Computed values

Crystal; Space group; System; experiment; Method; Remark; Result
monoclinic BaSrCaPbSe4; P2/m; -; -; LDA; -; calculated band gap 1.98 eV
rhombohedral NaAgTl2F6; R3; Si substitutional on Tl (SiTl) (6-fold site), substitution level 1/6; -; r2SCAN+rVV10; -; calculated energy separation between the highest filled and lowest empty states 0.444 eV
monoclinic SiP2O7; P21/c; neutral O vacancy (VO) (site 2 of 4), 40-atom supercell, referenced to the pure elements; -; MACE-MPA-0+D3(BJ) (machine-learned potential); -; formation energy E_f 4.83 eV
orthorhombic PtSi; -; Sn substitutional on Pt (SnPt), substitution level 1/16; -; r2SCAN+SOC; doubtful: it includes the strain energy of another functional's geometry; substitution energy E_sub 4.25 eV
monoclinic Y5Ga2Ge2; Cm; -; -; r²SCAN; -; calculated band gap 0.00 eV
orthorhombic Ba2CuO3; Immm; Sn substitutional on Cu (SnCu), substitution level 1/5; -; PET-MAD-S 1.6 (machine-learned potential); -; substitution energy E_sub -0.22 eV
monoclinic Sn3Si3CGe5; Cm; As substitutional on Ge (AsGe) (site 1 of 5), substitution level 1/15; -; r²SCAN; -; substitution energy E_sub 0.13 eV
orthorhombic Pb3Zr2TiO9; Amm2; neutral Zr vacancy (VZr), supercell of 30 atoms; -; HISS; -; "calculated largest spacing between adjacent energy levels near the Fermi level 2.608 eV; calculated energy separation between the highest filled and lowest empty states 2.608 eV"
hexagonal Ti4GaC2S; P-6m2; (11-20) slab, t_film = 7.8 Å; -; HSE; doubtful: it includes the strain energy of another functional's geometry; E_surf 2.48 J m⁻²
Heusler FeCo2Ga; -; Ir substitutional on Ga (IrGa), substitution level 1/8; -; r²SCAN; -; "DOS within ~0.4 eV of E_F 0.355 states/eV per atom; electron spin polarization in an energy window around E_F -3.44 %; net spin magnetization integrated over the cell 46.02 μB; maximum site-projected spin moment 3.031 μB"
cubic AuInCr4S8; F-43m; neutral Au antisite on the Cr site (AuCr), supercell of 28 atoms; -; LDA; doubtful: the moment doesn't fit the electron count, so bands are partly filled on this k-mesh; "net spin magnetization integrated over the cell 19.12 μB; maximum site-projected spin moment 2.868 μB"
cubic TaV3Mo2Os2; Pn-3m; -; -; SevenNet-l3i5 (machine-learned potential); -; K_0 245 GPa
Sc2GeO2; I4/mmm; -; -; GGA-PBEsol; -; volume 15.5 A^3/atom
cubic HfRu3C; Pm-3m; P substitutional on C (PC), substitution level 1/8; -; r2SCAN+SOC; -; DOS within ~0.4 eV of E_F 0.322 states/eV per atom
monoclinic Ag3Al; C2/m; (100) slab, t_film = 10.0 Å; -; PBEsol+D3(BJ); doubtful: it includes the strain energy of another functional's geometry; E_surf 1.83 J m⁻²
fergusonite GdTaO4; C2/c; Rh substitutional on Ta (RhTa), substitution level 1/4; -; HSE; doubtful; calculated largest spacing between adjacent energy levels near the Fermi level 1.664 eV
tetragonal YRh4Ge2; P42/mnm; -; -; GGA-PBEsol; -; "elastic constant C33 303.9 GPa; elastic constant C44 81.24 GPa; ν_H 0.347"
rhombohedral MnHgTe2; R-3m; (11-20) slab, t_film = 5.7 Å; -; HSE; -; "DOS within ~0.2 eV of E_F 0.349 states/eV per atom; electron spin polarization in an energy window around E_F 52.88 %; maximum site-projected spin moment 4.229 μB"
TaNb2VN4; P3m1; -; -; r²SCAN; -; "elastic constant C33 842.1 GPa; elastic constant C44 229.4 GPa; ν_H 0.216; longitudinal wave speed c_L in a polycrystal 8.274 km/s; v_t (polycrystal) 4.980 km/s; Debye temperature from elastic constants 753.5 K"
tetragonal SrMg4Y3; P4/mmm; -; -; r²SCAN; -; DOS within ~0.4 eV of E_F 0.928 states/eV per atom
trigonal In4Ga2As3Sb3; P3m1; neutral Sb vacancy (VSb) (site 2 of 3), supercell of 36 atoms; -; r2SCAN0; doubtful: the moment doesn't fit the electron count, so bands are partly filled on this k-mesh; "calculated energy separation between the highest filled and lowest empty states 0.000 eV; net spin magnetization integrated over the cell 1.5 μB; maximum site-projected spin moment 0.183 μB; calculated largest spacing between adjacent energy levels near the Fermi level 0.563 eV"
trigonal MgAu2AgAl2; P-3m1; (10-10) slab, t_film = 11.6 Å; -; HSE; -; vacuum work function 4.76 eV
BiSeBr; -; neutral Br vacancy in a sheet, 36-atom cell; -; r2SCAN+rVV10; doubtful: differences from other cells or methods may come from unequal k-meshes, smearings or other settings; maximum site-projected spin moment 0.101 μB
tetragonal Ge4Sn4SeSTe6; I4mm; -; -; GGA-PBEsol; -; volume 27.2 A^3/atom
cubic Fe3Si; Fm-3m; -; ordered moment = 1.35 μB (DO3 ordered, for Fe, polarized neutron diffraction); LDA; -; "DOS within ~0.4 eV of E_F 1.056 states/eV per atom; electron spin polarization in an energy window around E_F 20.32 %; maximum site-projected spin moment 2.440 μB"
tetragonal Ta4Mo; I4/mmm; (101) slab, t_film = 9.5 Å; -; r²SCAN; -; "mean nearest-neighbour distance 2.721 Å; film thickness (nucleus to nucleus) 8.497 Å; separation of the closest pair of atoms 2.589 Å"
Au3Sn2Bi2; C2/m; -; -; PET-MAD-S 1.6 (machine-learned potential); -; volume 25.7 A^3/atom
monoclinic Zn2SnAs3; Cc; (010) slab, t_film = 6.1 Å; -; GGA-PBEsol; -; vacuum work function 5.43 eV
Pb2Sn4Se5Te; P3m1; neutral Se vacancy (site 4 of 5), 36-atom cell, from the pure elements; -; HSE; doubtful: it includes the strain energy of another functional's geometry; formation energy E_f 2.26 eV
rhombohedral Sb2Se2Te; R-3m; Fe substitutional on Sb (FeSb), substitution level 1/14; -; r2SCAN+rVV10; -; "calculated largest spacing between adjacent energy levels near the Fermi level 0.312 eV; calculated energy separation between the highest filled and lowest empty states 0.312 eV"
HP-clinoenstatite MgSiO3; -; In substitutional on Mg (InMg) (site 1 of 2), substitution level 1/12; -; r²SCAN; -; "a 9.489 Å; lattice parameter b 8.959 Å; length of lattice vector c 5.030 Å; average nearest-neighbor distance at the 6-coordinate dopant site 2.296 Å; volumetric strain based on volume per atom 3.293 %"
monoclinic Ga5Al3As7Sb; Pm; Sn substitutional on Al (SnAl) (site 1 of 3), substitution level 1/6; -; HSE; doubtful; substitution energy E_sub 2.02 eV